Computed values

crystal; symmetry; case; theory; result; measured
Al₄CN₂S; I4̄2m, #121; -; HSE06 hybrid DFT; "elastic constant C33 225.4 GPa; elastic constant C44 136.4 GPa; ν_VRH 0.246; polycrystalline P-wave velocity 9.903 km/s; aggregate shear-wave velocity VS 5.746 km/s; elastic-constant Debye temperature TD 816.8 K"; -
Hf₃FeRh₂; P4/mmm, #123; -; PBEsol+DMFT; "largest local d moment surviving at long times in the paramagnet 0.708 μB; maximum equal-time d-shell moment 1.795 μB; QP mass enhancement 1.546"; -
C7H5N3O6; P-1; -; M06-2X; calculated band gap Eg 6.73 eV; -
In₃PAs₂; I4̄m2, #119; -; r2SCAN+D3(BJ); calculated direct gap Eg,dir 0.464 eV; In3PAs2 (alloy, F-43m): band gap 0.7 eV (0 K, transmission edge and photoluminescence)
YIrP; P-6m2; -; RPA@r2SCAN; enthalpy of formation -1.18 eV atom⁻¹; -
Ir8Cu; I4/mmm; -; DFT (PBEsol); lowest optical-branch frequency at the BZ center (negative for an imaginary mode) 108.8 1/cm; -
Co₃NiAl₂; Cm, #8; biaxially strained by -1.6% in the (100) plane; r2SCAN meta-GGA; volume 11.7 Å3/atom; -
HfNb₃Co₈Al₄; Pm3̄m, #221; -; DFT (PBEsol); "near-Fermi-level density of states (DOS, window half-width ≈ 0.4 eV) 0.557 states/eV per atom; spin polarisation near the Fermi level 22.40 %; maximum atom-resolved spin moment 0.887 μB"; -
BeCaO₂; I4̄2d, #122; -; DFT (PBEsol); "strong optical absorption onset E_onset at 10 μm⁻¹ 5.647 eV; reflectance R at λ = 589 nm 10.91 %; n at 589 nm 1.986; extinction coefficient at 589 nm 0.000; n at 193 nm 2.563; extinction coefficient at 193 nm 0.706"; -
rock-salt CsH; -; -; GW (G0W0@PBE); calculated band gap Eg 4.22 eV; band gap 4.4 eV (at zero pressure)
β-InSe; -; +2.4% shear, axes [11̄00] and [112̄0]; rev-vdW-DF2; calculated band gap Eg 0.22 eV; InSe (P63/mmc): band gap 1.34 eV (as the energy of the lowest free exciton, at 17 K, by optical absorption, on a single crystal)
Cs₃Na₆SbAs₂O₁₂; I222, #23; -; HSE06 hybrid DFT; calculated direct gap Eg,dir 4.629 eV; -